DFT results

When rhombohedral ordered In₀.₅Al₀.₅N (R3m) is calculated with PBEsol+D3, the theoretical minimum direct energy gap is 0.848 eV. Experimentally, In0.5Al0.5N (alloy, wurtzite, P63mc) has an optical gap of 2.56 eV (film, sputtered on sapphire, degenerate n-type 10^20-10^21 cm-3, Burstein-Moss shifted).
When a (112̄0)-oriented surface of rhombohedral BiNaF₄ (R3̄m) (4.0 Å thick film) is calculated with DFT (PBE), the ionization potential is 6.73 eV.
When cubic perovskite TiBaO₃ is calculated with DFT-LDA, the atomic volume is 12.3 A^3/atom. Experiment gives TiBaO3 (Pm-3m) a volume of 12.87 Å³/atom (diffraction).
When a neutral Se-on-S antisite in Pt5S2Se8 (P-3m1) (45-atom cell) is calculated with GFN1-xTB (tight binding), the DOS within ~0.4 eV of EF is 0.335 states/eV per atom.
When a (101)-oriented surface of tetragonal TaHfO₄ (P4/mmm) (5.8 Å thick film) is calculated with PW91, the theoretical E_gap is 0.00 eV.
We ran DFT (PBEsol) on a (110)-oriented surface of cubic SnFe₃ (Fm3̄m) (8.4 Å thick film) and found that its net magnetization is 1.76 μ_B/atom.
When a neutral O vacancy (V_O) (6-fold site) in tetragonal WCaBa₂O₆ (I4/m) (30 atoms per supercell) is calculated with r2SCAN meta-GGA, the theoretical E_gap (HOMO-LUMO) is 0.000 eV.
We ran PET-OMat-S (machine-learned potential) on a neutral C vacancy (V_C) (site 4 of 4) in monoclinic MgCaC₄ (Cm) (relative to the pure elements, supercell of 24 atoms) and found that its E_f is 2.83 eV.
We ran DFT (PBEsol) on a (112̄0)-oriented surface of trigonal GaInNAs (P3m1) (5.6 Å thick film) and found that its surface energy is 0.70 J/m².
We ran MS2 on a (001) slab of ZrC (≈9 Å thick, Zr → Hf substitution at the outermost Zr sites) and found that its vacuum work function is 4.13 eV.
When a sheet of BiSbTe3 (R3m) (3 layers) is calculated with SevenNet-0+D3(BJ) (machine-learned potential), the energy of cleavage is 0.44 J/m².
We ran MACE-MPA-0 (machine-learned potential) on a neutral As antisite on the Sb site (As_Sb) in monoclinic Al₃AsSb₂ (Cm) (relative to the pure elements, supercell of 30 atoms) and found that its E_f is -0.56 eV.
When the (11-20) surface of Si2GeSn (P3m1) (6.1 Å film, hydrogen-capped) is calculated with r2SCAN meta-GGA, the EA is 3.05 eV.
When the (100) surface of BaPtSi3 (I4mm) (6.6 Å film) is calculated with WC (remark: doubtful), the DOS within ~0.2 eV of EF is 0.532 states/eV per atom.
When SiO2 (P6222) is calculated with DFT (PBE), the ΔEf is -2.76 eV atom⁻¹. Measurements on SiO2 (alpha, P3121) find a formation enthalpy of -910.94 kJ/mol (298 K).
When a (112̄0)-oriented surface of trigonal Al₂GaP₂As (P3m1) (7.8 Å thick film) is calculated with DFT (PBE), the ionization potential is 5.32 eV.
We ran DFT (PBEsol) on a (100)-oriented surface of orthorhombic FeCo (Cmmm) (4.2 Å thick film) and found that its vacuum work function is 4.06 eV.
When a (100)-oriented surface of orthorhombic ordered In₀.₈Ga₀.₂P (Imm2) (8.2 Å thick film) is calculated with PET-OMat-S (machine-learned potential), the surface energy is 0.58 J/m².
When a (001)-oriented surface of tetragonal Zn₂Sc (I4₁/amd) (5.9 Å thick film) is calculated with DFT (PBE), the surface energy is 0.88 J/m².
When In substituting for Ga in KGaF4 (I-4m2) (1 in 5) is calculated with PET-OMat-S+D3(BJ) (machine-learned potential), the substitution energy E_sub is 0.94 eV.
We ran TPSS on a (101) slab of InRbTe₂ (ca. 8 Å thick) and found that its ionization potential is 4.62 eV.
When a (101̄0)-oriented surface of wurtzite GaAs (P6₃mc) (10.3 Å thick film) is calculated with DFT (PBEsol), the surface energy is 0.61 J/m². Measurements on GaAs (zinc-blende, F-43m) find a surface energy of 0.86 J/m² ((110) face).
We ran optB88-vdW on a 2D sheet of monoclinic ordered Ta₀.₅Nb₀.₅S₂ (P2/m) (1L) and found that its DOS within ~0.2 eV of EF is 0.515 states/eV per atom.
When a (112̄0)-oriented surface of rhombohedral BiNbLi₂O₆ (R3̄) (10.4 Å thick film) is calculated with MACE-MPA-0+D3(BJ) (machine-learned potential), the surface energy is 0.98 J/m².
We ran DFT (PBE) on a (111)-oriented surface of cubic NiSi₂ (Fm3̄m) (6.2 Å thick film) and found that its vacuum work function is 4.46 eV. Experimentally, NiSi2 (Fm-3m) has a work function of 5.03 eV.
When Ge substituting for Si in Ti5Si3 (P63/mcm) (8.33% Ge) is calculated with DFT (PBEsol), the cell parameter a is 7.412 angstrom, the c lattice constant is 5.080 angstrom, the ⟨d⟩ from the doped site to its 11 NNs is 2.720 angstrom and the relative change in mean atomic volume is 0.350 %.
When beta-GaS is calculated with r2SCAN meta-GGA (remark: doubtful: it includes the strain energy of another functional's geometry), the ΔEf is -0.79 eV atom⁻¹. In the lab, GaS (P63/mmc) shows a formation enthalpy of -196 kJ/mol.
We ran PBE+D4 on the (010) surface of In3Al2NAs4 (R3m) (6.0 Å film) and found that its EA is 4.58 eV.
When a (110)-oriented surface of cubic BAs (5.1 Å thick film) is calculated with r²SCAN+D3(BJ), the vacuum work function is 5.70 eV.
When tetragonal ordered Ga₀.₈Al₀.₂As (I4̄) is calculated with PBE0@PBE, the theoretical minimum direct energy gap is 1.741 eV. Experiment gives Ga0.8Al0.2As (alloy, F-43m) a band gap of 1.76 eV (film, low temperature, -400 mV bias, photocurrent onset).
When a (100)-oriented surface of orthorhombic VTaO₄ (Cmmm) (9.8 Å thick film) is calculated with DFT (PBEsol) (remark: doubtful: differences from other cells or methods may come from unequal k-meshes, smearings or other settings), the largest local spin magnetic moment μ_spin is 1.532 μ_B.
We ran HSE06@PBE on the (101) surface of tetragonal TlInSe2 (I4/mcm) (7.8 Å film) and found that its ionization potential is 5.31 eV.